Computed values

We ran r²SCAN on Th3P4-type La3S4 and found that its volume is 24.0 Å³/atom. When La3S4 (I-43d) is measured, the volume is 23.52 Å³/atom (diffraction). We ran r²SCAN on NaAgSi (F-43m) and found that its volume is 20.7 Å³/atom. We ran r²SCAN on YSiB3O8 (P2_12_12_1, no. 19) and found that its volume is 9.5 Å³/atom. We ran HSE06+D3 on Ga2B3N3Te2 (P3, no. 143) and found that its volume is 19.3 Å³/atom. We ran r²SCAN on RhPtPbSb (P3m1, no. 156) and found that its volume is 20.6 Å³/atom. We ran r²SCAN on Ir5Zn2GeB2 (Pmc2_1, no. 26) and found that its volume is 12.9 Å³/atom. When AgGeBr3 (R3c, no. 161) is calculated with r²SCAN+rVV10, the volume is 29.4 Å³/atom. When rock salt germanium selenide is calculated with r²SCAN+D4, the volume is 21.9 Å³/atom. Experiment gives GeSe (Pnma) a volume of 22.57 Å³/atom (diffraction). When LaCuZnSb2 (P3m1, no. 156) is calculated with r²SCAN, the volume is 25.5 Å³/atom. When BeICl (I4_1/acd, no. 142) is calculated with r²SCAN+rVV10, the volume is 26.9 Å³/atom. When CsGaSiO4 (Pna2_1, no. 33) is calculated with r²SCAN, the volume is 16.9 Å³/atom. We ran r²SCAN+D4 on As2O3Te2Cl8 (P-43m, no. 215) and found that its volume is 29.9 Å³/atom.